Calculated properties

the Hubbard-I limit (on PBEsol, with multiplets scaled to measurement) predicts that Tb3BiO6 (No. 206) has a f-ion valence in the Hubbard-I approximation of 3 and a valence-band-to-f charge-transfer energy in the Hubbard-I approximation of 6.5 eV.

the Hubbard-I limit (on PBEsol, with multiplets scaled to measurement) predicts that monazite-type NdAsO4 has a f-ion valence in the Hubbard-I approximation of 3 and a valence-band-to-f charge-transfer energy in the Hubbard-I approximation of 5.6 eV.